DFT results

compound & space group & functional & remark & result & measured \\
\hline
double perovskite Ba$_2$NiWO$_6$ & - & PBE+U & - & lattice constant a 8.169 Å & a = 8.067 Å (powder XRD) \\
Ba$_2$InSbSe$_5$ & Cmc2$_1$ & revPBE & - & lattice constant a 4.375 Å; lattice constant b 19.586 Å; lattice constant c 13.499 Å & a = 4.305, b = 18.968, c = 13.034 Å (153 K, diffraction, on the paper's own axes) \\
cerium cobalt boride CeCo3B2 & #191 & MS2 & - & lattice constant a 5.093 Å; lattice constant c 2.905 Å & a = 5.057 Å (298 K) \\
Cs$_5$P$_5$Se$_{12}$ & P$\bar{4}$ & B3LYP & - & lattice constant a 14.736 Å; lattice constant c 7.932 Å & a = 13.968, c = 7.546 Å (292 K, diffraction) \\
olivine-type Mg$_2$GeSe$_4$ & - & B3LYP & - & lattice constant a 13.716 Å; lattice constant b 7.981 Å; lattice constant c 6.418 Å & - \\
SnP$_2$S$_6$ & R3 & r2SCAN+D3 & - & lattice constant a 6.011 Å; lattice constant c 19.471 Å & a = 5.999, c = 19.424 Å (layered rhombohedral R3, hexagonal setting) \\
antifluorite Li2Te & Fm-3m & AM05 & - & lattice constant a 6.491 Å & a = 6.517 Å (antifluorite) \\
CaZn$_2$P$_2$ & P$\bar{3}$m1 & vdW-DF3-opt2 & - & lattice constant a 4.012 Å; lattice constant c 6.759 Å & a = 4.038, c = 6.836 Å (trigonal P-3m1 Zintl phase, powder X-ray diffraction refinement) \\
CrB-type NiB & - & B3LYP & - & lattice constant a 2.966 Å; lattice constant b 7.357 Å; lattice constant c 2.985 Å & a = 2.93 Å (oC8, on the paper's own axes) \\
delafossite CuGaO$_2$ & - & DFT-r2SCAN & - & lattice constant a 2.966 Å; lattice constant c 17.149 Å & a = 2.98 Å (delafossite) \\
Hf5Sn3 & P63/mcm & rev-vdW-DF2 & - & lattice constant a 8.388 Å; lattice constant c 5.682 Å & a = 8.366, c = 5.708 Å (powder X-ray diffraction) \\
InPS$_4$ & I$\bar{4}$ & optB88-vdW & - & lattice constant a 5.671 Å; lattice constant c 9.170 Å & a = 5.623 Å (tetragonal) \\
ordered In$_{0.5}$Al$_{0.5}$P & I$\bar{4}$2d & AM05 & - & lattice constant a 5.675 Å; lattice constant c 11.317 Å & - \\
Cs$_3$Bi$_2$I$_6$Cl$_3$ & P$\bar{3}$m1 & optB88-vdW & - & lattice constant a 8.264 Å; lattice constant c 9.997 Å & a = 8.244, c = 10.034 Å (trigonal layered <111> halide perovskite, 300 K, synchrotron powder XRD refinement) \\
Mo$_5$Ge$_3$ & P6$_3$/mcm & DFT-PBEsol & - & lattice constant a 7.376 Å; lattice constant c 5.086 Å & - \\
Mn$_2$Al$_3$Si$_3$O$_{11}$(OH)$_3$ & P2$_1$/m & PBE+D3 & D3 may have made this false & lattice constant a 8.669 Å; lattice constant b 5.768 Å; lattice constant c 9.683 Å; cell angle β 109.18 degrees & - \\